| crystal | symmetry | experiment | functional | result |
|---|---|---|---|---|
| CsInGeCl6 | No. 149 | - | r2SCAN+rVV10 | formation energy relative to the convex hull 63 meV per atom; cohesive energy of the solid 3.19 eV atom⁻¹; ρ 2.93 g/cc |
| 6H-BaCrO3 | - | - | r2SCAN+U | mean atoms-in-molecules (AIM) basin volume for Ba 20.6 Å^3; mean atoms-in-molecules (AIM) basin volume for Cr 6.9 Å^3; mean atoms-in-molecules (AIM) basin volume for O 11.8 Å^3 |
| YZnIn6 | No. 123 | - | DFT (r2SCAN) | Y 4d PDOS at EF (states/eV/Y atom) 0.97; Zn 3d PDOS at EF (states/eV/Zn atom) 0.009; In 5s PDOS at EF (states/eV/In atom) 0.085; In 5p PDOS at EF (states/eV/In atom) 0.32 |
| K2MgZn2Se4 | C2/m | - | r2SCAN+rVV10 | shortest Zn–Se distance 2.39 Å; shortest Mg–Se distance 2.71 Å; shortest K–Se distance 3.34 Å |
| Tl3InF6 | Fm-3m | - | r2SCAN with spin–orbit coupling | energy separation of the spin-split valence bands 0.00 meV; k-linear spin-splitting coefficient of the valence band 0.00 eV Å; conduction-band spin splitting Δc 0.00 meV; spin-splitting strength α in the conduction band 0.00 eV Å |
| Mg16AuAl12 | No. 8 | - | DFT (r2SCAN) | density of electronic states at εF 0.35 per eV per atom |
| YRh3Ga2 | No. 191 | - | DFT (r2SCAN) | stiffness matrix element C11 253 GPa; stiffness matrix element C12 86.4 GPa; stiffness matrix element C13 124 GPa; stiffness matrix element C33 302 GPa; stiffness matrix element C44 83.5 GPa |
| Fr2HgI4 | No. 11 | - | r2SCAN+rVV10 | mean atoms-in-molecules (AIM) basin volume for Fr 46.4 Å^3; mean atoms-in-molecules (AIM) basin volume for Hg 27.5 Å^3; mean atoms-in-molecules (AIM) basin volume for I 54.6 Å^3 |
| KLiIBr | P3m1 | - | r2SCAN+rVV10 shifted to the HSE06 gap | refractive index for 589 nm light polarised normal to the c axis 1.73; refractive index at 589 nm for light polarized along c 1.71 |
| Sc2PdZn5 | No. 63 | - | DFT (r2SCAN) | density of electronic states at εF 0.42 per eV per atom |
| Co2Al5 | No. 194 | - | DFT (r2SCAN) | bulk modulus K 139 GPa |
| Sn5Sb4As | No. 139 | - | r2SCAN+rVV10 | absorptive part of the interband relative permittivity at 0.5 eV 47; absorptive part of the interband relative permittivity at 0.75 eV 18; absorptive part of the interband relative permittivity at 1 eV 50; absorptive part of the interband relative permittivity at 1.25 eV 83; absorptive part of the interband relative permittivity at 1.5 eV 45; absorptive part of the interband relative permittivity at 2 eV 25 |
| C13H4F5N | No. 2 | volume 11.20 Å³/atom (296 K, diffraction) | r2SCAN+rVV10 | V/N 10.4 Å³ per atom |
| SnIrO4 | No. 65 | - | DFT (r2SCAN) | absorptive part of the interband relative permittivity at 3 eV 3.1; absorptive part of the interband relative permittivity at 5 eV 3.6 |
| Mg6InBi | P4/mmm | - | DFT (r2SCAN) | absorptive part of the interband relative permittivity at 3 eV 9.5; absorptive part of the interband relative permittivity at 5 eV 2.1 |
| Li2EuSiO4 | P3121 | - | DFT (r2SCAN) | absolute value of the nuclear quadrupole coupling constant of europium 283 MHz; Eu NQR frequency ν_NQR (highest line) 75.8 MHz; Vzz at the Si nucleus 0.89 ×10²¹ V/m²; EFG asymmetry parameter η at the Si site 0.65 |
| CuTcO4 | No. 63 | - | DFT (r2SCAN) | bulk modulus K 43 GPa |
| Ta6Mo5Pt | No. 71 | - | DFT (r2SCAN) | real relative permittivity (n² − k²) at 633 nm -2.1; imaginary part of the dielectric constant at a wavelength of 633 nm 32 |
| Ni2Pt2Cu | Immm | - | DFT (r2SCAN) | V/N 12.8 Å³ per atom |
| AgGa4S7 | Pmn21 | - | hybrid DFT (HSE06) | calculated direct band gap 0.51 eV |
| Ca2CuAg | P4/mmm | - | DFT (r2SCAN) | resistivity–mean free path product along the worst axis 10.0 ×10⁻¹⁶ Ω m² |
| Cu4CoBr6F | No. 8 | - | r2SCAN+U | ΔHf -0.55 eV atom⁻¹ |
| Sc5PdCu4 | No. 123 | - | DFT (r2SCAN) | resistivity–mean free path product along the worst axis 16.1 ×10⁻¹⁶ Ω m² |
| LaRh4Se8 | No. 166 | - | DFT (r2SCAN) | real relative permittivity (n² − k²) at 633 nm 13; imaginary part of the dielectric constant at a wavelength of 633 nm 15 |